| Formula | Symmetry | System | Functional | Remark | Result | experiment |
|---|---|---|---|---|---|---|
| C₅H₁₀CdN₄O₄S₂ | P2₁2₁2₁ | at 6 GPa | DSH | - | theoretical minimum direct energy gap 6.651 eV | - |
| LaInS2 | R-3m | - | HSE06 | - | theoretical minimum direct energy gap 2.751 eV; hole eff. mass (directional harmonic avg.) 0.348 m0 | - |
| In₃Ga₄AlAs₈ | Pm | - | CAM-B3LYP | - | theoretical minimum direct energy gap 2.991 eV | - |
| In2B4N3As3 | Amm2 | - | HSE06+D3(BJ) | - | theoretical minimum direct energy gap 0.804 eV | - |
| Hg₃Zn₂Se₂Te₃ | Imm2 | on the lattice of Cd3Zn2Se2Te3 | HSE06 | - | theoretical minimum direct energy gap 0.363 eV | - |
| CsNa₂As | R3̄m | - | HSE06 | - | theoretical minimum direct energy gap 0.648 eV; hole eff. mass (directional harmonic avg.) 0.312 m0 | - |
| Sn₂Ge₆Se₆TeS | Imm2 | - | vdW-DF-cx | - | theoretical minimum direct energy gap 0.484 eV | - |
| Cs₂PtBi₂ | Cmcm | on the lattice of Cs2PtSb2 | LC-ωPBE | - | theoretical minimum direct energy gap 5.068 eV | - |
| MoW₃S₈ | Imm2 | -1% uniaxial strain along [100] | r2SCAN+rVV10 | - | theoretical minimum direct energy gap 1.706 eV | Mo0.25W0.75S2 (alloy, P63/mmc): optical gap 1.9 eV (1 layer, reflectance contrast at room temperature) |
| Sc2S3 | Fddd | at 1.5 GPa | DD-r2SCANH | - | theoretical minimum direct energy gap 2.177 eV | Sc2S3 (Fddd) at ambient pressure: band gap 2.8 eV |
| Fr3HBr2 | P-3m1 | - | HSE06 | - | theoretical minimum direct energy gap 3.808 eV; arithmetic mean of the Voigt and Reuss shear moduli 4.79 GPa; E_VRH 12.27 GPa; elastic constant C11 14.09 GPa; elastic constant C12 6.02 GPa; elastic constant C13 7.10 GPa | - |
| LaTaN₂O | Fmmm | +3% uniaxial strain along [100], other dimensions held | mBJ | - | theoretical minimum direct energy gap 1.312 eV | unstrained LaTaN2O (alloy, Imma): band gap 2.0 eV (optical measurement) |
| Zr₃Si₅C₈ | P3m1 | - | HSE06 | - | theoretical minimum direct energy gap 0.761 eV | - |
| In₄AlP₃Sb₂ | Imm2 | - | SG4 | doubtful: the gap is so narrow that the bands may be crossed or inverted | theoretical minimum direct energy gap 0.017 eV | - |
| Li₁₂As₂BiP | Imm2 | -2.4% uniaxial strain along [010] | LDA | - | theoretical minimum direct energy gap 1.294 eV | - |
| PbMoO4 | I41/a | at 16 GPa | HSE06 | - | theoretical minimum direct energy gap 3.094 eV; hole eff. mass (directional harmonic avg.) 0.952 m0 | - |